Calculated properties

formula, symmetry, case, theory, result, measured
Au2 In3 Pd1 Y3, No. 189, -, r²SCAN, "L* value 77; a* (CIELAB colour) -1; b* 5; CIE 1976 a,b chroma 6", -
MgRuF6, P-31c, -, r²SCAN, hole effective mass in the ab plane 15 m_0, -
C4H3ClO4, No. 14, -, r2SCAN+rVV10, cell volume per atom 11.8 Å^3/atom, "volume = 12.55 Å³/atom (180 K, diffraction)"
SrPb2CrF8, P-1, -, HSE06, computed band gap 3.79 eV, -
Cl8 In1 Na1 Pb2, No. 10, -, HSE06, computed band gap 3.63 eV, -
Ir2 La2 Ni1 Sc1 Sn3, No. 38, 193Ir Mössbauer spectrum, r²SCAN, Ir isomer shift relative to Ir metal 0.99 mm/s, -
Bi3 Cr1 Se6, No. 11, -, r2SCAN+rVV10, a-axis hole effective mass 0.56 m_0; b-axis hole effective mass 1.1 m_0, -
C16H20O, No. 4, -, r2SCAN+rVV10, Pugh's ductility index (B/G) 2.45; longitudinal sound velocity v_L 3.75 km s⁻¹; speed of sound (transverse waves) 1.93 km s⁻¹; average sound velocity 2.16 km s⁻¹; Debye temperature θ_D 314 K; minimum lattice contribution to the thermal conductivity 1.0 W/m·K, -
perovskite SmVO3, -, -, r2SCAN+U, mean Sm Bader volume 14.6 Å^3; mean V Bader volume 7.6 Å^3; mean O Bader volume 12.0 Å^3, -
ZrAuGe, Pnma, -, r²SCAN, number of 4p electrons per germanium atom in filled states 3.2; normalized first moment of the occupied Ge 4p projected density of states about E_F -3.93 eV, -
Au4 Mg1 Si3 Y2, No. 115, -, r²SCAN, formation energy -0.66 eV atom⁻¹, -
Bi1 Ni1, No. 63, -, r²SCAN, reflectivity at 450 nm 53 %; reflectivity at 550 nm 58 %; reflectivity at 633 nm 66 %; reflectivity at 650 nm 67 %, -